Within DFT-r2SCAN, Te replacing I (Te_I) (1-fold site) in RbC2N2I3 (Pmmn) (1 in 12) is found to have an a of 6.964 angstrom, a b lattice parameter of 16.18 angstrom, a length of lattice vector c of 4.446 angstrom, a mean nearest-neighbor distance d_NN of the dopant site of 2.068 angstrom and a lattice volume change on a per-atom basis of 0.112 %.
Ti4AlGeC2 (P-6m2) was studied in DFT (LDA), where its electronic density of states near the Fermi level (within about 0.4 eV) equals 0.410 states/eV per atom.
YLu7C3N (Cm) was studied in PET-MAD-S 1.6 (machine-learned potential), where its incompressibility equals 59 GPa.
Within PET-OMat-S (machine-learned potential), the (100) PdNiGeSi surface (Pmn21) (8.3 Å film) is found to have a surface formation energy of 1.20 J m⁻².
Within DFT-HSE06, In3GaAl2As6 (Cm) is found to have an E_form of -0.46 eV atom⁻¹.
Within DFT-r2SCAN, S replacing Se (S_Se) (site 1 of 8) in a sheet of Hf3Ti2Se8Te2 (1 in 16) is found to have an a of 3.725 angstrom, a b lattice parameter of 16.26 angstrom, a thickness between the outermost atoms of 3.444 angstrom, a mean dopant-site bond length (CN = 3) of 2.427 angstrom and a per-atom area change ΔA/A_0 of -0.414 %.
Bi replacing Se (Bi_Se) in BeZnSeTe (R3m) (1 in 7) was studied in mTASK, where its calculated maximum bandgap in the neighbourhood of the Fermi energy equals 1.674 eV.
Ba2AuP (R3m) was studied in SevenNet-0 (machine-learned potential), where its elastic constant C44 equals 12.10 GPa, its polycrystalline Poisson's ratio ν (Hill average) equals 0.281, its polycrystalline longitudinal sound velocity equals 2.627 km/s, its transverse acoustic velocity v_T in polycrystalline form equals 1.451 km/s and its Debye characteristic temperature from elastic data equals 142.1 K.
W4MnCr7Ge2Si2 (Fmm2) was studied in DFT-HSE06 (remark: doubtful: it includes the strain energy of another functional's geometry), where its E_form equals 0.33 eV atom⁻¹.
Within DFT-PBEsol, ScSeS (P-1) (remark: without LO-TO splitting) is found to have an ω_max(Γ) of 306 cm^-1.
Within DFT-PBEsol, the (100) CuAsTe3 surface (Cmc21) (8.5 Å film) (remark: doubtful) is found to have a vacuum work function of 4.54 eV.
Within optPBE-vdW, MoP (Pnma) is found to have an E_form of -0.53 eV atom⁻¹.
A neutral Ti-site vacancy (V_Ti) in Zr2TiSiO8 (Cmm2) (48-atom cell) was studied in DFT-r2SCAN, where its net spin magnetisation per cell equals 4 μB and its largest local magnetic moment (spin contribution) equals 0.677 μB.
A neutral S-site vacancy (V_S) (site 1 of 4) in TaNb2WS8 (Imm2) (24-atom cell) was studied in rVV10 (remark: doubtful: the cells may differ in a second way, such as a distortion that only some of them made, so their differences needn't come from the stated change), where its electronic density of states near the Fermi level (within about 0.4 eV) equals 0.569 states/eV per atom.
Within r2SCAN+rVV10, Ta substituting for Nb (site 2 of 3) in Nb3WSeTe7 (Cm) (1 in 9) is found to have an electronic density of states near the Fermi level (within about 0.4 eV) of 0.595 states/eV per atom.
Neutral H at an interstitial site (H_i) in LiSr3Ru2O9 (P-3) (45-atom cell, from the pure elements) was studied in DFT-HSE06 (remark: doubtful: it includes the strain energy of another functional's geometry), where its energy of formation equals -1.57 eV.
Te replacing S (Te_S) (site 4 of 4) in MgPb4S4Se (Cm) (1 in 12) was studied in MN15, where its calculated maximum bandgap in the neighbourhood of the Fermi energy equals 2.202 eV and its calculated energy of the lowest unoccupied state relative to the highest occupied state equals 2.202 eV.
Within DFT-PBEsol, the (001) surface of Ru2Rh3Pt4 (C2/m) (11.6 Å film) is found to have an electronic density of states near the Fermi level (within about 0.2 eV) of 1.249 states/eV per atom.
the (110) Ca4AgCuN2 surface (Amm2) (4.3 Å film) was studied in DFT-r2SCAN, where its vacuum work function equals 3.39 eV.
Within DFT-PBEsol, the (110) surface of LaY3Ag2 (P4/mmm) (5.1 Å film) is found to have a vacuum work function of 3.14 eV.
A (001) surface slab of TiTaSn (about 7 Å thick, with Pb for the outermost Sn) was studied in DFT-PBEsol, where its electronic density of states near the Fermi level (within about 0.2 eV) equals 0.716 states/eV per atom.
Within DFT-r2SCAN, Fe5Co7 (P3m1) is found to have an a of 2.483 angstrom and a length of lattice vector c of 25.43 angstrom.
the (110) TiRhCoSn surface (F-43m) (4.4 Å film) was studied in rVV10 (remark: not the ground state), where its magnetic moment per atom equals 0.00 μB per atom.
the (100) Pt2Al surface (Pnma) (8.1 Å film) was studied in DFT-r2SCAN, where its vacuum work function equals 4.72 eV.
Within DFT-r2SCAN, Tl replacing In (Tl_In) in Ca2Au3InGa4 (P-4m2) (1 in 4) is found to have an a of 4.324 angstrom, a length of lattice vector c of 11.15 angstrom, a mean dopant-site bond length (CN = 8) of 2.922 angstrom and a lattice volume change on a per-atom basis of 0.430 %.
A neutral Te-site vacancy (V_Te) (site 4 of 4) in Cd4ZnSeTe4 (Cm) (30-atom cell) was studied in DFT-HSE06, where its calculated maximum bandgap in the neighbourhood of the Fermi energy equals 1.308 eV and its calculated energy of the lowest unoccupied state relative to the highest occupied state equals 1.308 eV.
A neutral Fe-site vacancy (V_Fe) (site 1 of 4) in Fe5Ni3B4 (Amm2) (36-atom cell, from the pure elements) was studied in DFT-PBEsol, where its energy of formation equals 1.47 eV.
Within DFT-PBEsol, Fe6Co (R-3) is found to have an incompressibility of 206 GPa.
Sr2HfZrO6 (I4/m) was studied in MACE-MPA-0 (machine-learned potential), where its E_form equals -3.47 eV atom⁻¹.
Within DFT (LDA), the (010) Mg6S5Se surface (C2/m) (11.1 Å film) (remark: doubtful: it includes the strain energy of another functional's geometry) is found to have a surface formation energy of 1.27 J m⁻².
Within DFT-r2SCAN, IrCuAl2 (Cmme) is found to have an a of 5.070 angstrom, a b lattice parameter of 8.058 angstrom and a length of lattice vector c of 5.204 angstrom. Measurements on IrCuAl2 (Cmme) find a = 5.065 Å (X-ray powder diffraction, on the paper's own axes).
Sc2ZrPd (P4/mmm) was studied in DFT-PBEsol, where its Debye characteristic temperature from elastic data equals 327.9 K.